Simulation summary

formula & space group & case & experiment & method & volume [Å³ per atom] \\
\hline
orthorhombic Fr2MgTe2 & No. 72 & - & - & DFT-r2SCAN & 47.4 \\
orthorhombic silicon(IV) selenide & No. 72 & at 6 gigapascals & - & HSE06+D3(BJ) & 21.4 \\
rock-salt GaN & Fm-3m & +1.5% biaxial strain in the (110) plane & unstrained GaN (P63mc): volume = 11.52 Å³/atom (diffraction) & DFT-HSE06 & 9.5 \\
RbKNaSb & P63mc & - & - & PET-OMAD-S (machine-learned potential) & 38.4 \\
tetragonal Y4Au3Li & No. 123 & (001)-plane biaxial strain: +1.2% & - & DFT-HSE06 & 24.2 \\
Sr3Ti2SnO9 & P-3m1 & -3.6% uniaxial strain along [11-20] & - & r²SCAN+rVV10 & 12.1 \\
tetragonal AgCu8 & No. 139 & - & - & r²SCAN+rVV10 & 11.9 \\
orthorhombic BeCd4SeTe4 & No. 44 & - & - & DFT-HSE06 & 31.1 \\
B5N2Sb2As & Cm & - & - & r²SCAN+SOC & 11.8 \\
orthorhombic HfZrCoNi & No. 38 & - & - & DFT-HSE06 & 15.9 \\
rhombohedral Hg2Zn2Se3Te & No. 160 & - & - & r²SCAN+rVV10 & 27.1 \\
β-manganese monoboride & - & - & volume = 8.59 Å³/atom (300 K, diffraction) & DFT-r2SCAN & 8.3 \\
tetragonal dinickel boride & No. 140 & at 8 gigapascals & Ni2B (I4/mcm) at ambient pressure: volume = 8.82 Å³/atom (diffraction) & DFT-HSE06 & 8.3 \\
tetragonal GaAl2P2Sb & No. 119 & at 1 gigapascals & - & PET-MAD-S 1.6 (machine-learned potential) & 22.8 \\
rhombohedral LiRhTe2 & No. 166 & - & - & DFT-PBEsol & 22.2 \\
Sr2Zn3CdO6 & C2 & - & - & SevenNet-l3i5 (machine-learned potential) & 13.6 \\
orthorhombic MgRh3B & No. 38 & - & - & DFT-PBEsol & 13.0 \\
orthorhombic Pd2B & No. 58 & -1% [001] uniaxial strain & unstrained Pd2B (Pnnm): volume = 12.47 Å³/atom (diffraction) & HSEsol & 12.2 \\
tetragonal Ga2PN & No. 123 & (001)-plane biaxial strain: -1.2% & - & LAK & 13.4 \\
tetragonal Ca4BiTe2Br & No. 139 & at 0.5 gigapascals & - & MACE-MPA-0 (machine-learned potential) & 32.3 \\
rhombohedral Ge2Si3 & No. 160 & - & - & optPBE-vdW & 21.8 \\
CuBS2 & I-42d & - & - & PET-OMAD-S (machine-learned potential) & 13.7 \\
In3AlP2As2 & Pmm2 & - & - & DFT-PBEsol & 25.3 \\
WTi & P42/mmc & - & - & DFT-PBEsol & 16.0 \\